{"compound": "NbRu3", "space_group": "P63/mmc", "method": "HISS+SOC", "computed Eg [eV]": 0.0, "measured": "NbRu3 (phase not stated): band gap 0 eV (a metal, no gap)"}
{"compound": "B-type Sc2O3", "space_group": "C2/m", "system": "at 1.5 gigapascals", "method": "HSE06 hybrid DFT", "a-axis lattice constant [Å]": 13.19, "cell length b [Å]": 3.182, "cell length c [Å]": 7.965, "crystallographic density Dx [g/cm^3]": 4.183, "average nearest-neighbor distance [Å]": 2.064, "minimum first-shell coordination distance d_min of Sc [Å]": 2.028, "measured": "Sc2O3 (monoclinic, C2/m) at ambient pressure: density 4.163 g/cm³"}
{"compound": "Sr2CoWO6", "space_group": "Fm-3m", "system": "in the unit cell of Ba2CoWO6", "method": "DFT (PBEsol)", "density of states within about 0.2 eV of the Fermi energy [states/eV per atom]": 0.463, "spin polarization near the Fermi level [%]": -99.95, "maximum site-projected spin moment [μB]": 2.601, "measured": "unstrained Sr2CoWO6 (P21/c): ordered moment 2.35 μB (powder, for Co, 4 K, neutron diffraction)"}
{"compound": "ordered Zr0.5Ti0.5SeTe", "space_group": "P3m1", "system": "at 4.5 gigapascals", "method": "r²SCAN+D3(BJ)", "a-axis lattice constant [Å]": 3.681, "cell length c [Å]": 12.12, "crystallographic density Dx [g/cm^3]": 6.446, "average nearest-neighbor distance [Å]": 2.657, "minimum first-shell coordination distance d_min of Ti [Å]": 2.526, "maximum first-shell Ti–neighbour separation r_max [Å]": 2.758}
{"compound": "WFe3Si2", "space_group": "P4/mmm", "method": "DFT (PBEsol)", "V/N [Å^3/atom]": 11}
{"compound": "Pd5Bi", "space_group": "Cmme", "system": "uniaxial strain ε = +1.5% along [100]", "method": "r²SCAN-L", "density of states within about 0.4 eV of the Fermi energy [states/eV per atom]": 0.753}
{"compound": "Ti4ZnSiC2", "space_group": "P-6m2", "method": "HSE06 hybrid DFT", "computed Eg [eV]": 0.0}
{"compound": "CTe2", "space_group": "R-3c", "system": "at 1 gigapascals", "method": "HSE06+D3", "a-axis lattice constant [Å]": 12.79, "cell length c [Å]": 16.52, "crystallographic density Dx [g/cm^3]": 4.550, "average nearest-neighbor distance [Å]": 1.895, "average first-shell bond length around the Te site [Å]": 1.895}